1. AlB₂N₂P [I-4m2], -2.4% axial strain in the [100] direction: DFT-PBEsol average volume per atom 9 Å³/atom
2. rutile-type ruthenia, +1.5% (001) biaxial strain: DFT-PBE average volume per atom 11 Å³/atom; vs lab value: unstrained RuO2 (P42/mnm): volume = 10.46 Å³/atom (diffraction)
3. zinc-blende cadmium(II) telluride [F-43m]: DFT-PBEsol average volume per atom 34 Å³/atom; vs lab value: volume = 34.01 Å³/atom (diffraction)
4. ZrTa₂C₃ [I4/mmm]: RPBE average volume per atom 12 Å³/atom
5. AgZnP [F-43m]: DFT-r2SCAN average volume per atom 18 Å³/atom
6. HgZnSSe [R3m]: DFT-PBEsol average volume per atom 24 Å³/atom
7. zinc-blende ZnSe [F-43m], +1.5% biaxial strain in the (001) plane: DFT-PBEsol average volume per atom 23 Å³/atom; vs lab value: unstrained ZnSe (F-43m): volume = 22.76 Å³/atom (diffraction)
8. LiC [Immm], at 2 GPa: PBE+D3 average volume per atom 11 Å³/atom; vs lab value: LiC (Immm) at ambient pressure: volume = 11.99 Å³/atom (diffraction)
9. BN [Fmm2], -1% biaxial strain in the (010) plane: vdW-DF-cx average volume per atom 9 Å³/atom; vs lab value: unstrained BN (F-43m): volume = 5.91 Å³/atom (diffraction)
10. ZnTe [F-43m]: PET-MAD-S 1.6 (machine-learned potential) average volume per atom 29 Å³/atom; vs lab value: volume = 28.22 Å³/atom (diffraction)
11. Cd₂STe [P-4m2]: PBE+D3(BJ) average volume per atom 30 Å³/atom
12. rock-salt magnesium monosulfide [Fm-3m]: PET-OMAD-S (machine-learned potential) average volume per atom 17 Å³/atom; vs lab value: volume = 17.61 Å³/atom (diffraction)
13. Au₂AgSn [P-6m2]: DFT-PBE average volume per atom 22 Å³/atom
14. hcp osmium: SevenNet-l3i5 (machine-learned potential) average volume per atom 14 Å³/atom; vs lab value: volume = 13.99 Å³/atom (diffraction)
15. HfZrC2 [P-6m2]: optB88-vdW average volume per atom 15 Å³/atom
16. Ti₂CuAl [P4/mmm]: DFT-PBEsol average volume per atom 15 Å³/atom
17. 3C-gallium monophosphide: MACE-MPA-0 (machine-learned potential) average volume per atom 21 Å³/atom; vs lab value: volume = 20.24 Å³/atom (diffraction)
18. TiAgIr₂ [P4/mmm]: DFT-r2SCAN average volume per atom 15 Å³/atom
19. SnSiO₄ [I-4]: DFT-r2SCAN average volume per atom 18 Å³/atom
20. ZnCS₃ [R-3c]: MACE-MPA-0 (machine-learned potential) average volume per atom 18 Å³/atom
21. α-titanium, at p = 12 GPa: DFT-r2SCAN average volume per atom 16 Å³/atom; vs lab value: Ti (P63/mmc) at ambient pressure: volume = 17.66 Å³/atom (diffraction)
22. ceria (CeO2) [Fm-3m], -1% uniaxial strain along [111]: LAK average volume per atom 14 Å³/atom; vs lab value: unstrained CeO2 (Fm-3m): volume = 13.20 Å³/atom (diffraction)
23. B2 MgAg [Pm-3m], +1.5% biaxial strain in the (001) plane: EAM (force field) average volume per atom 20 Å³/atom; vs lab value: unstrained MgAg (Pm-3m): volume = 16.85 Å³/atom (diffraction)
24. face-centered cubic metallic silver, at p = 10 GPa: DFT-r2SCAN average volume per atom 16 Å³/atom; vs lab value: Ag (Fm-3m) at ambient pressure: volume = 17.06 Å³/atom (diffraction)
25. Heusler TiNi₂Al: revTPSS average volume per atom 12 Å³/atom
26. fluorite-type AuGa₂: DFT-PBEsol average volume per atom 19 Å³/atom; vs lab value: volume = 18.57 Å³/atom (diffraction)
27. B2PSb [P-4m2], at 4 GPa: rSCAN average volume per atom 14 Å³/atom
28. MgZnSe₂ [P3m1]: MS2 average volume per atom 24 Å³/atom
29. TaNbAg₂ [P4/mmm]: PET-OMAD-S (machine-learned potential) average volume per atom 17 Å³/atom
30. D022 TiAl3 [I4/mmm], -2% uniaxial strain along [110]: DFT-PBE average volume per atom 16 Å³/atom
31. AuCu₂ [Fd-3m]: DFT-PBEsol average volume per atom 13 Å³/atom
32. L12 scandium trialuminide [Pm-3m]: DFT (LDA) average volume per atom 16 Å³/atom